- calcite-type iron borate (R-3c): a learned potential, at 300 K with vibrations, on a structure that the potential relaxed and DFT didn't V(300 K) from an ML potential including phonons 8.93 A^3/atom [experiment: volume 8.95 Å³/atom (diffraction)]
- Sc2Ni2In (P4/mbm): r²SCAN magnetic moment per atom 0.0 μB/atom